{"compound": "Nb3Zr2N5", "space_group": "R-3m", "method": "revPBE", "remark": "doubtful: it includes the strain energy of another functional's geometry", "formation energy [eV per atom]": -1.30}
{"compound": "orthorhombic As1 N1 Sr3", "space_group": "Pnma, orthorhombic", "method": "DFT-PBEsol", "formation energy [eV per atom]": -0.96}
{"compound": "tetragonal ordered Ca0.5Sr0.5ZrO3", "space_group": "P4/mmm, tetragonal", "method": "DFT-PBEsol", "formation energy [eV per atom]": -3.30}
{"compound": "α-Si3N4", "method": "DFT (r2SCAN)", "remark": "doubtful: it includes the strain energy of another functional's geometry", "formation energy [eV per atom]": -1.28, "experiment": "formation enthalpy = -828.7 kJ/mol (powder, 298.15 K, fluorine combustion calorimetry)"}